First-principles data

| Crystal | Space group | Case | Method | Volume [Å³/atom] | lab value |
|---|---|---|---|---|---|
| CH4Sb2Te | P21212 | at 0.5 GPa | DFT (LDA) | 20.9 | - |
| TlKS | Pnma | - | PET-OMat-S+D3(BJ) (machine-learned potential) | 29.2 | - |
| Pb5Si4C3 | Pm | at 1 gigapascals | PET-OMat-S (machine-learned potential) | 23.5 | - |
| ordered Hf2Fe2AuRhAl0.5In1.5 | Fmm2 | - | DFT-r2SCAN | 16.6 | - |
| Ga2Al2BAs5 | R3m | - | DFT-HSE06 | 21.0 | - |
| C6Cl2N2S4 | P2_1/c | under biaxial strain of +2.4% in the (001) plane | r2SCAN+D4 | 17.4 | unstrained C6Cl2N2S4 (P21/c): volume 16.90 Å³/atom (293 K, diffraction) |
| NbW2Mo8 | C2/m | -0.8% biaxial strain in the (010) plane | HSE03 | 15.5 | - |
| cubic Laves phase ScNi2 | - | at 10 gigapascals | DFT-PBEsol | 12.5 | ScNi2 (Fd-3m) at ambient pressure: volume 13.72 Å³/atom (diffraction) |